First-principles data

We ran r2SCAN meta-GGA on PbNbF6 in C2/m and found that its heat of formation is -2.98 eV atom⁻¹.

We ran r2SCAN meta-GGA on YPtGa in Pnma and found that its heat of formation is -1.20 eV atom⁻¹.

When the (11-20) facet of Ba5Ru2O10 in P6_3/mmc is calculated with r2SCAN meta-GGA, the surface energy is 0.73 J/m².

We ran r2SCAN+rVV10 on C4O2S4 in P21/c and found that its net magnetization is 0.00 μ_B/atom.

When BaGd2NiO5 in Immm is calculated with r2SCAN+U, the atomic volume is 14.1 Å^3/atom. In experiments on it, the volume is 14.07 Å³/atom (diffraction).

When Tl4SeI2 in Pbam is calculated with derived from DFT (r2SCAN), the r2SCAN mean-field band gap underlying one-shot GW is 1.12 eV.

We ran r2SCAN meta-GGA on MoTe in P63/m and found that its density is 6.37 g/cc, its E_compound − E_competing phases is -12 meV atom⁻¹ and its cohesive energy per atom is 4.23 eV atom⁻¹.

We ran DD-r2SCANH with spin-orbit coupling on OsPS in P2_1/c and found that its energy by which the lowest direct gap exceeds the band gap with the DD-r2SCANH functional is 0.42 eV.

We ran r2SCAN+U on sodium monoxide (Na2O) in Fm-3m (without spin polarization) and found that its atomic volume is 13.8 Å^3/atom. When Na2O (Fm-3m) is measured, the volume is 14.25 Å³/atom (diffraction).

We ran r2SCAN meta-GGA on the (10-12) facet of LiMnO4·3H2O in P6_3mc (without spin polarization) and found that its surface energy is 0.25 J/m².

We ran r2SCAN+DMFT at 600 K with a fixed double counting on TaCo2B2 in I4/mmm and found that its magnetic-ion character at the poorer band edge in DMFT, set to 0 if gapless or if a wide band determines the gap is 0.00 % and its mean persistent Co moment (DMFT) is 0.07 Bohr magnetons.

We ran r2SCAN+DMFT at 600 K with a fixed double counting, paramagnetic on FeAlGe in Fddd and found that its energy gap from paramagnetic DMFT is 0.0 eV, its max. local √⟨m_z²⟩ (DMFT) is 1.78 Bohr magnetons and its maximum persistent local moment μ_loc (one Cartesian component, paramagnetic DMFT) is 0.73 Bohr magnetons.

When CsBaPO4 in P2_1/m is calculated with HSE06 hybrid DFT, the calculated bandgap energy is 6.21 eV.

When Li3TbAs2 in P-3m1 is calculated with r2SCAN meta-GGA (remark: 4f moments left out), the net magnetization is 0.00 μ_B/atom.

We ran HSE06 hybrid DFT on CaLaAlO4 in I4mm and found that its calculated bandgap energy is 4.48 eV.

When ordered Cd0.5Zn0.5Te0.5S0.5 in R3m is calculated with r2SCAN+rVV10, the heat of formation is -0.67 eV atom⁻¹.